* InGa2P3 (space group P63mc), neutral antisite gallium on the phosphorus sublattice (GaP) (next to 4 Ga), supercell size: 36 atoms: r2SCAN computed widest gap near the Fermi level 0.594 eV, computed gap between filled and empty levels 0.000 eV
* alpha-Si3N4 (space group P31c), C substituting for N (site 2 of 4), 1 in 16: B3LYP computed widest gap near the Fermi level 3.889 eV, computed gap between filled and empty levels 0.000 eV [experimental value: undoped Si3N4 (P31c): optical gap 5.6 eV (powder, diffuse reflectance edge)]